Benchmark for Sr2Bi3 (Pnna)

### Volume
| source | value | notes |
|---|---|---|
| PET-MAD-S 1.6 (machine-learned potential) | 35.76 Å³/atom | calculated |
| r2SCAN+rVV10 | 35.05 Å³/atom | calculated |
| r²SCAN | 35.78 Å³/atom | calculated |
| PBE | 36.21 Å³/atom | calculated |
| PBEsol | 34.22 Å³/atom | calculated |
| expt. | 35.03 Å³/atom | diffraction |